Calculated properties

Compound, Symmetry, Case, Method, Remark, Result, observed
Zr₃Pb₂CaO₉, P4mm, -, MACE-MPA-0+D3(BJ) (machine-learned potential), -, formation energy from the elements -2.9 eV per atom, -
ordered CuTa₀.₅Nb₀.₅S₃, Pmc2₁, "+1.6% uniaxial deformation along [010], cell otherwise fixed", DFT (PBE), -, hole effective mass (harmonic mean over directions) 4.027 m_e; strain energy 0.750 meV atom⁻¹; uniaxial stress σ (positive in tension) 0.871 GPa, -
TaPb₂ScO₆, Amm2, -, DFT (PBEsol), doubtful, effective mass of electrons 0.87 m_e, -
Pt3Ni3Ge2Si, Pm, -, DFT (PBEsol), -, formation energy from the elements -0.5 eV per atom, -
WTe₂, -, two-dimensional crystal, DFT (PBEsol), -, valence band maximum below the vacuum level 4.8 eV, -
AlGa₂PAs₂, Cm, -, PET-OMAD-S (machine-learned potential), -, average volume per atom 22 Å³ per atom, -
PbSiGe₂, P4̄m2, ε_biax = +1% in the (001) plane, DFT (PBEsol), -, average volume per atom 26 Å³ per atom, -
MgV2O6, C2/m, at 8 GPa, DFT (PBEsol), -, average volume per atom 10 Å³ per atom, MgV2O6 (C2/m) at ambient pressure: volume 11.28 Å³/atom (diffraction)